Calculated properties

Formula & Symmetry & Case & Theory & Remark & Result & experiment \\
\hline
Sc$_{2}$PCl$_{3}$ & P4/mmm & uniaxial strain ε = +1.5% along [110] & PET-MAD-S 1.6 (machine-learned potential) & - & mean atomic volume 23.1 Å³/atom & - \\
In2PAs & Cm & +1.6% biaxial strain in the (001) plane & PBEsol & - & mean atomic volume 27.4 Å³/atom & - \\
CoSnPF & P4/mmm & - & PBEsol & - & theoretical band-gap energy 0.00 eV & - \\
PbBr$_{2}$ & - & two-dimensional structure & LDA & - & electron affinity (EA) 4.46 eV & - \\
Ba3Ni2WO9 & P63/mmc & - & PBE+U & - & mean atomic volume 13.6 Å³/atom & - \\
zinc-blende InSb & F-43m & - & PBEsol & - & modulus of rigidity (Hill average) 20.95 GPa; E$_{VRH}$ 54.18 GPa; c$_{11}$ 62.11 GPa; c$_{12}$ 34.29 GPa; c$_{44}$ 27.58 GPa; Poisson's ratio from the Hill-averaged bulk and shear moduli 0.293 & shear modulus 24.2 GPa (zincblende, isotropic polycrystal average), Young's modulus 61.9 GPa (zincblende, isotropic polycrystal average), C11 67.2 GPa (zincblende, 298 K), C12 36.6 GPa (single crystal), C44 30.2 GPa (single crystal, 300 K), Poisson's ratio 0.298 (isotropic average of measured elastic constants) \\
Cu6AlGe & Pmm2 & - & PBEsol & - & E$_{form}$ -0.12 eV per atom & - \\
Ca2ZnN2 & I4/mmm & +2.4% uniaxial strain along [110] & GW (G0W0@PBEsol) & - & theoretical band-gap energy 1.69 eV & unstrained Ca2ZnN2 (crystalline Ca2ZnN2, I4/mmm): band gap 1.6 eV (powder) \\
yuanjiangite (SnAu) & - & - & PBEsol & doubtful & unit cell dimension c 5.538 Å & a = 4.323, c = 5.517 Å (δ) \\
Ir3Ge7-type Mo$_{3}$Sb$_{7}$ & - & uniaxial strain ε = +1.5% along [111] & r2SCAN & - & electronic DOS in a window of about ±0.4 eV centered on the Fermi energy 0.815 states/eV per atom; E(ε) − E(0) 2.549 meV atom⁻¹; longitudinal stress in uniaxial tension (+) or compression (−) 2.511 GPa & - \\
CsCl-type SiRu & - & - & MACE-MPA-0 (machine-learned potential) & without LO-TO splitting & top zone-centre optical mode 244 1/cm & - \\
AlN & Fm-3m & - & LDA & doubtful: it includes the strain energy of another functional's geometry & ΔE relative to the ZB phase 72.99 meV atom⁻¹ & - \\